Calculations on YFe2Ge2 (space group No. 139) with MACE-MPA-0 (machine-learned potential) yield a V/N of 16 Å^3/atom.
Calculations on HgCl2 (mercury(II) chloride) (space group No. 62) with rev-vdW-DF2 yield a V/N of 28 Å^3/atom. When it is measured, the volume is 27.37 Å³/atom (diffraction).
With GGA-PBEsol, we obtain for CrB (space group Cmcm) a V/N of 8 Å^3/atom. When CrB (Cmcm) is measured, the volume is 8.50 Å³/atom (diffraction).
With GFN1-xTB (tight binding), we obtain for In3GaN3Sb (space group P3m1) (+1.5% uniaxial strain along [0001]) (remark: doubtful: this method may have relaxed the cell to another structure than the given one) a V/N of 17 Å^3/atom.
Calculations on MnNi2 (space group No. 12) (+1.5% uniaxial strain along [010]) with r²SCAN yield a V/N of 11 Å^3/atom.
Calculations on BaSrAu3 (space group No. 38) (at 2 GPa) with SOGGA yield a V/N of 26 Å^3/atom.
Calculations on Cs3RbS2 (space group No. 115) with B3PW91 yield a V/N of 45 Å^3/atom.
Calculations on Ga6AlInAs7Sb (space group No. 8) with GFN1-xTB (tight binding) yield a V/N of 24 Å^3/atom.